PBEsol predicts that magnesite (MgCO3) has a polycrystalline shear modulus G of 65.8 GPa, an effective isotropic Young modulus Y of 165 GPa, a ν_iso of 0.253, an elastic stiffness coefficient c11 of 252 GPa, an elastic stiffness coefficient c12 of 74.9 GPa and an elastic stiffness coefficient c13 of 59.1 GPa. Experimentally, it has a shear modulus of 67.93 GPa (calcite type, 298 K, Hill average of single-crystal stiffnesses, ultrasonic pulse), a Young's modulus of 169.7 GPa (magnesite), a Poisson's ratio of 0.247 (magnesite), a C11 of 260.3 GPa (Brillouin spectroscopy), a C12 of 76 GPa (Brillouin scattering) and a C13 of 59.6 GPa (Brillouin spectroscopy).
HSEsol predicts that MAX-phase V2GeC has a polycrystalline shear modulus G of 126 GPa, an effective isotropic Young modulus Y of 320 GPa, a ν_iso of 0.268, an elastic stiffness coefficient c11 of 342 GPa, an elastic stiffness coefficient c12 of 153 GPa and an elastic stiffness coefficient c13 of 179 GPa.
r2SCAN+D4 predicts that wurtzite CdSe has a polycrystalline shear modulus G of 14.6 GPa, an effective isotropic Young modulus Y of 40.1 GPa, a ν_iso of 0.374, an elastic stiffness coefficient c11 of 73.6 GPa, an elastic stiffness coefficient c12 of 45.8 GPa and an elastic stiffness coefficient c13 of 38.8 GPa. Experimentally, it has a shear modulus of 15.3 GPa, a Young's modulus of 50 GPa, a Poisson's ratio of 0.37, a C11 of 70.46 GPa (hexagonal, single crystal, 298 K), a C12 of 45.2 GPa (hexagonal, point group 6mm, single crystal) and a C13 of 39.3 GPa (single crystal, 298 K).
revTPSS gives Pt (Fm-3m, No. 225) a polycrystalline shear modulus G of 64.9 GPa, an effective isotropic Young modulus Y of 181 GPa, a ν_iso of 0.396, an elastic stiffness coefficient c11 of 357 GPa, an elastic stiffness coefficient c12 of 258 GPa and an elastic stiffness coefficient c13 of 258 GPa. When it is measured, the shear modulus is 60.9 GPa (annealed), the Young's modulus is 170 GPa (fcc), the Poisson's ratio is 0.39 (fcc, 293 K), the C11 is 347 GPa (fcc) and the C12 is 251 GPa (cubic, single crystal, 298 K).
PBE+D3 predicts that Al2Ce (Fd-3m, No. 227) has a polycrystalline shear modulus G of 52.2 GPa, an effective isotropic Young modulus Y of 128 GPa, a ν_iso of 0.227, an elastic stiffness coefficient c11 of 170 GPa, an elastic stiffness coefficient c12 of 32.3 GPa and an elastic stiffness coefficient c13 of 32.3 GPa. Measurements on it find a Poisson's ratio of 0.168.